| crystal | symmetry | system | measured | functional | result |
|---|---|---|---|---|---|
| beta′-molybdic oxide | - | vanadium substituting for Mo (site 2 of 2), site fraction 1/8 | - | DFT-PBEsol | lattice constant a 7.301 Å; lattice constant b 7.575 Å; lattice constant c 10.72 Å; mean distance from the doped site to its 6 nearest neighbours 1.910 Å; change in volume per atom -0.699 % |
| CdI2-type nickel ditelluride | - | - | a = 3.843, c = 5.265 Å (melonite), density 7.575 g/cm³ (melonite, X-ray density) | DFT-PBEsol | lattice constant a 3.828 Å; lattice constant c 5.151 Å; density 7.976 g/cm³; mean distance to the nearest neighbour 2.563 Å; shortest distance between two atoms 2.563 Å |
| ordered In0.8Ga0.2P0.8As0.2 | Cm | - | - | DFT-PBE | lattice constant a 7.244 Å; lattice constant b 4.183 Å; lattice constant c 17.29 Å |
| HfAl2MgO6 | Imm2 | Bi substituting for Mg (BiMg), site fraction 1/4 | - | DFT-PBE | lattice constant a 5.268 Å; lattice constant b 7.533 Å; lattice constant c 5.101 Å; mean distance from the doped site to its 5 nearest neighbours 2.473 Å; change in volume per atom 2.853 % |
| Al2MnTe4 | Fmm2 | Cr substituting for Mn (CrMn), site fraction 1/4 | - | DFT-PBEsol | lattice constant a 8.305 Å; lattice constant b 8.285 Å; lattice constant c 12.33 Å; mean distance from the doped site to its 4 nearest neighbours 2.673 Å; change in volume per atom -0.074 % |
| Pt2Al3 | P-3m1 | - | a = 4.207, c = 5.173 Å (Ni2Al3 type, powder XRD with LaB6 standard); Pt2Al3 (phase not stated): density 9.862 g/cm³ (phase stable below 1794 K, X-ray) | DFT-PBE | lattice constant a 4.236 Å; lattice constant c 5.236 Å; density 9.612 g/cm³; mean distance to the nearest neighbour 2.531 Å; shortest distance between two atoms 2.514 Å |
| AlZnScO4 | R3m | Ti substituting for Sc (TiSc), site fraction 1/4 | - | DFT (LDA) | lattice constant a 3.169 Å; lattice constant c 25.12 Å; mean distance from the doped site to its 6 nearest neighbours 2.042 Å; change in volume per atom -0.903 % |
| MnNa6Te4 | P6_3mc | - | a = 10.14, c = 7.748 Å (diffraction) | DFT-PBEsol | lattice constant a 9.977 Å; lattice constant c 7.578 Å |